Simulation summary

rock-salt barium oxide [Fm-3m, #225] was studied in BLYP, where its calculated widest band gap in the vicinity of the Fermi level equals 2.179 eV and its calculated occupied-unoccupied gap equals 2.179 eV. Measurements on BaO (Fm-3m) find a band gap of 3.98 eV (NaCl structure, 2 K, direct, at X). Cadmium on the lithium site in Cs1 H6 Li2 N3 [Cmcm, #63] (x_Cd = 25%) was studied in HSE, where its calculated widest band gap in the vicinity of the Fermi level equals 2.671 eV and its calculated occupied-unoccupied gap equals 0.000 eV. Ag1 Cs1 P1 Se3 [P21/c, #14] was studied in r²SCANh, where its calculated widest band gap in the vicinity of the Fermi level equals 2.447 eV and its calculated occupied-unoccupied gap equals 2.447 eV. Experiment gives Ag1 Cs1 P1 Se3 (P21/c) a band gap of 2.55 eV (powder, 295 K, diffuse reflectance). Selenium on the molybdenum site in β-zinc molybdate (substituted fraction x = 1/4) was studied in HSE, where its calculated widest band gap in the vicinity of the Fermi level equals 3.376 eV and its calculated occupied-unoccupied gap equals 3.376 eV. In the lab, ZnMoO4 (P2/c) shows an optical gap of 3.17 eV (at an unstated temperature, by optical absorption, on a powder of microcrystals). Within r²SCAN, a neutral S vacancy (site 1 of 2) in La5AgS8 [I-4] (28-atom cell) is found to have a calculated widest band gap in the vicinity of the Fermi level of 0.970 eV and a calculated occupied-unoccupied gap of 0.970 eV. A neutral potassium vacancy in In1 K2 Na1 P2 [C2/c, #15] (24-site supercell) was studied in HSEsol, where its calculated widest band gap in the vicinity of the Fermi level equals 1.760 eV and its calculated occupied-unoccupied gap equals 0.000 eV. Within r²SCAN0, Pb substituting for Bi (6-fold site) in ScBi3O6 [P21/c] (1 in 12) is found to have a calculated widest band gap in the vicinity of the Fermi level of 1.836 eV, a calculated occupied-unoccupied gap of 1.803 eV, a total spin magnetic moment of the cell of 1 μB and a maximum spin magnetic moment on a single atom of 0.220 μB. Within optB88-vdW, germanium on the aluminum site (site 1 of 2) in Al4 As3 Ga1 Sb2 [I-4m2, #119] (substituted fraction x = 1/20) is found to have a calculated widest band gap in the vicinity of the Fermi level of 0.554 eV and a calculated occupied-unoccupied gap of 0.000 eV. aluminum telluride [I41md, #109] was studied in HSE, where its calculated widest band gap in the vicinity of the Fermi level equals 2.450 eV and its calculated occupied-unoccupied gap equals 2.450 eV. In the lab, Al2Te3 (phase not stated) shows a band gap of 2.4 eV. Within HSE, a neutral antimony antisite on the gallium site (site 2 of 3) in Al2 Ga5 Sb7 [P1, #1] (28-site supercell) is found to have a calculated widest band gap in the vicinity of the Fermi level of 0.582 eV and a calculated occupied-unoccupied gap of 0.246 eV. Within HSE, zinc on the calcium site in calcium fluoride [Fm-3m, #225] (substituted fraction x = 1/8) is found to have a calculated widest band gap in the vicinity of the Fermi level of 8.614 eV and a calculated occupied-unoccupied gap of 8.614 eV. Experimentally, undoped CaF2 (Fm-3m) has a band gap of 12.2 eV. A neutral tellurium antisite on the zinc site (next to 3 Se and 1 Te) in Se1 Te1 Zn2 [P3m1, #156] (36-site supercell) was studied in PBE0, where its calculated widest band gap in the vicinity of the Fermi level equals 2.010 eV and its calculated occupied-unoccupied gap equals 2.010 eV. Measurements on undoped ZnSe0.5Te0.5 (alloy, F-43m) find a band gap of 2.12 eV.